Within DFT-PBE, monoclinic Sc5YN6 (C2/m) is found to have a cell volume per atom of 12.1 Å³ per atom.
Within DFT-PBE, tetragonal Al3Sb2As (I-4m2) is found to have a cell volume per atom of 27.9 Å³ per atom.
Experimentally, GaTe (C2/m) has a volume of 29.94 Å³/atom (diffraction). Within MACE-MPA-0+D3(BJ) (machine-learned potential), m-GaTe is found to have a cell volume per atom of 29.3 Å³ per atom.
tetragonal Li2ClF (P4/mmm) was studied in MACE-MPA-0 (machine-learned potential), where its cell volume per atom equals 13.4 Å³ per atom.
tetragonal ordered MgSn0.5Si0.5N2 (I-4) was studied in MACE-MPA-0 (machine-learned potential), where its cell volume per atom equals 12.6 Å³ per atom.
Within PET-OMat-S (machine-learned potential), monoclinic Sn3TiS4Te2Se2 (Cm) is found to have a cell volume per atom of 27.4 Å³ per atom.
tetragonal ordered CaZr0.5Ti0.5O3 (I4/m) was studied in MACE-MPA-0 (machine-learned potential), where its cell volume per atom equals 12.6 Å³ per atom.
Within DFT-PBE, triclinic RbHInBP2O9 (P-1) is found to have a cell volume per atom of 13.0 Å³ per atom.